Computed values

wolframite InTaO$_{4}$, biaxial ε$_{∥}$ = +1%, (001) plane
functional: DFT (LDA)
computed band gap: 3.5 eV

CoZn$_{2}$ (P$\bar{3}$m1)
functional: PET-OMat-S (machine-learned potential)
lowest optical phonon at the zone centre (negative if imaginary): 85.94 cm⁻¹

BN (Fm$\bar{3}$m)
functional: CHGNet 0.3.0 (machine-learned potential)
volume: 6 Å³ per atom
lab value: BN (F-43m): volume 5.91 Å³/atom (diffraction)

LaRuCoAs$_{2}$ (I$\bar{4}$m2)
functional: BLYP
density of states within about 0.2 eV of the Fermi level: 0.657 states/eV per atom

SrBaF4 (R-3m)
functional: PET-MAD-S 1.6 (machine-learned potential)
bulk modulus: 66 GPa

Nb$_{3}$MoRu$_{2}$ (Cmmm), biaxially strained by +1.5% in the (001) plane, cell otherwise fixed
functional: PET-MAD-S 1.6 (machine-learned potential)
energy relative to the unstrained cell: 10.15 meV/atom
mean in-plane stress, positive in tension: 6.599 GPa

Ga6N5As (P31m)
functional: PET-OMat-S (machine-learned potential)
lowest optical phonon at the zone centre (negative if imaginary): 112.8 cm⁻¹
mean lattice thermal conductivity at 300 K: 38.25 W/(m K)
lattice thermal conductivity across the c axis at 300 K: 36.49 W/(m K)
lattice thermal conductivity along the c axis at 300 K: 41.76 W/(m K)
mean lattice thermal conductivity at 300 K with a single isotope of each element: 39.98 W/(m K)

Hf$_{2}$NbMo$_{3}$ (R$\bar{3}$m)
functional: DFT-r2SCAN
resistivity times mean free path, ρλ (along c): 14.31 10⁻¹⁶ Ω m²

Ra$_{2}$AsI (R$\bar{3}$m), uniaxially strained by -1% along [11$\bar{2}$0]
functional: DFT-PBEsol
volume: 44 Å³ per atom

SrAl2Bi2 (P63/mmc)
functional: DFT-r2SCAN
volume: 32 Å³ per atom

GaAs (P4$_{2}$/mnm)
functional: DFT (LDA)
remark: without LO-TO splitting
top optical phonon: 289 cm⁻¹
lab value: GaAs (F-43m): highest zone-centre phonon 267.5 cm⁻¹ (zone-centre TO phonon)

BaCO$_{3}$ (R3m), biaxial ε$_{∥}$ = +0.5%, (0001) plane
functional: WC
energy relative to the unstrained cell: 0.221 meV/atom
mean in-plane stress, positive in tension: 0.473 GPa

SrRuO$_{4}$F (C2/m)
functional: DFT-HSE06
volume: 20 Å³ per atom

Mg$_{3}$Y$_{3}$AuSi$_{2}$ (P$\bar{6}$2m)
functional: DFT-PBEsol
remark: without LO-TO splitting
top optical phonon: 306 cm⁻¹

NO$_{2}$ (Im$\bar{3}$), external pressure of 1 GPa
functional: HSE06+BSE
binding energy of the lowest direct exciton: 3.701 eV
energy of the lowest bright exciton: 3.300 eV

Ti6BAs2 (P-62m), on the lattice of Ti6BP2
functional: OFR2
density of states within about 0.2 eV of the Fermi level: 0.362 states/eV per atom

AlGaPSb (Cc)
functional: DFT-r2SCAN
volume: 24 Å³ per atom

AgAlO$_{2}$ (Pna2$_{1}$), uniaxially strained by +4.5% along [001]
functional: DFT-r2SCAN
longest distance from O to its first shell of neighbours: 1.774 Å
mean transverse strain: -1.637 %

PbSnSSe (R3m), external pressure of 1.5 GPa
functional: DFT-r2SCAN
lattice constant a: 4.203 Å
lattice constant c: 20.60 Å
density: 6.906 g/cm³
mean distance to the nearest neighbour: 2.937 Å
shortest distance from Pb to its first shell of neighbours: 2.986 Å
longest distance from Pb to its first shell of neighbours: 3.030 Å

VSi$_{2}$ (Fddd)
functional: DFT-r2SCAN
volume: 13 Å³ per atom
lab value: VSi2 (P6422): volume 12.82 Å³/atom (diffraction)

Mg$_{3}$Sc$_{2}$Au$_{2}$Zn (P$\bar{4}$m2)
functional: optB86b-vdW
remark: doubtful: it includes the strain energy of another functional's geometry
energy of formation: -0.5 eV per atom

ZnTlAlSeTe$_{3}$ (P1)
functional: HSE12
computed smallest direct gap: 1.573 eV
hole mass (harmonic mean over directions): 0.273 m_e
shear modulus (Hill average): 18.12 GPa
Young's modulus (Hill average): 45.46 GPa
Poisson's ratio (Hill average): 0.254
longitudinal speed of sound in a polycrystal: 3.086 km/s

La$_{4}$PAsSb$_{2}$ (P2/m), uniaxially strained by -0.5% along [001]
functional: PET-OMat-S (machine-learned potential)
energy relative to the unstrained cell: 0.154 meV/atom
uniaxial stress, positive in tension: -0.317 GPa

AgRbK$_{2}$OI$_{2}$ (I4mm)
functional: N12
elastic constant C11: 15.32 GPa
elastic constant C12: 2.79 GPa
elastic constant C13: 5.92 GPa
elastic constant C33: 25.81 GPa
elastic constant C44: -4.06 GPa